Computed values

Compound, Symmetry, Case, Theory, Mean atomic volume [Å³ per atom], measured
CdGeBi2, No. 115, -, PET-MAD-S 1.6 (machine-learned potential), 29.1, -
Mg2SnSiAs4, No. 82, -, DFT-PBEsol, 25.4, -
KAu3S2, No. 12, "biaxial ε∥ = -0.75%, (001) plane", DFT-PBE, 27.8, -
barium titanate (BaTiO3), No. 38, "biaxial ε∥ = +1.5%, (001) plane", SevenNet-l3i5 (machine-learned potential), 13.9, unstrained BaTiO3 (Amm2): volume 12.85 Å³/atom (diffraction)
Ba2CaNb3O9, No. 65, uniaxial strain ∥ [100]: -1%, PET-OMAD-S (machine-learned potential), 13.2, -
zinc-blende GaP, F-43m, -, DFT-PBEsol, 20.6, volume 20.24 Å³/atom (diffraction)
PbSiGe2, No. 160, "biaxial ε∥ = -1%, (11-20) plane", PET-OMAD-S (machine-learned potential), 25.8, -
NaLaScNbO6, No. 12, uniaxial strain ∥ [100]: +1%, DFT-PBEsol, 12.7, -
BAlAsSb, No. 25, -, DFT-PBEsol, 20.6, -
In3GaN4, No. 6, -, DFT-PBE, 14.9, -
Pb7S4Se3, No. 166, uniaxial strain ∥ [0001]: +2.25%, PET-OMat-S (machine-learned potential), 28.5, -
IrMoO5, Amm2, +1.6% biaxial strain in the (001) plane, PET-OMat-S (machine-learned potential), 13.7, -
ZrSi2O6, C222, -2% uniaxial strain along [010], DFT-PBEsol, 17.1, -
SrPbCl4, No. 129, -, PET-MAD-S 1.6+D3(BJ) (machine-learned potential), 27.2, -
dinickel germanide (Ni2Ge), No. 194, -, DFT-PBE, 12.0, -
ZrNi6Si6, No. 191, -, BLYP, 13.1, -
hafnium germanate (HfGeO4), No. 115, -, SevenNet-0 (machine-learned potential), 10.9, HfGeO4 (I41/a): volume 10.34 Å³/atom (diffraction)
Co5Ge2Si3, No. 123, -, PET-OMat-S (machine-learned potential), 11.5, -
lithium indium oxide (LiInO2), No. 141, uniaxial strain ∥ [001]: -2%, PET-OMAD-S (machine-learned potential), 10.8, -
GeSi3, P3m1, -, DFT-PBEsol, 20.7, -
ZrGa2-type TiAl2, -, uniaxial strain ∥ [010]: -1%, DFT (r2SCAN), 15.6, unstrained TiAl2 (Cmmm): volume 16.09 Å³/atom (diffraction)
ZrSiO4, I41/amd, -, DFT (r2SCAN), 10.9, volume 10.95 Å³/atom (diffraction)
LiW6Se8, No. 148, -, PET-OMAD-S (machine-learned potential), 19.9, -
Sr2RuNbO6, No. 87, uniaxial strain ∥ [110]: -1%, MACE-MPA-0 (machine-learned potential), 13.0, -
InAuO, No. 67, at 12 GPa, PBE+D3, 16.9, -
Co2NiSi6, No. 164, -, PET-OMat-S (machine-learned potential), 12.9, -
Ge3Si, No. 156, uniaxial strain ∥ [0001]: -1.5%, rSCAN, 21.9, -
Co3NiSi4, No. 4, "biaxial ε∥ = +3%, (100) plane", PET-OMat-S (machine-learned potential), 11.4, -
ErNbO4, I-4m2, -, DFT-PBE, 14.9, -
BaSnO3, Imma, -, MACE-MPA-0 (machine-learned potential), 14.6, BaSnO3 (Pm-3m): volume 13.87 Å³/atom (diffraction)
SnSi3CGe3, Cm, -0.75% biaxial strain in the (010) plane, GFN1-xTB (tight binding), 20.1, -
InGa3O6, No. 146, "biaxial ε∥ = +2.4%, (0001) plane", PET-OMat-S (machine-learned potential), 11.2, -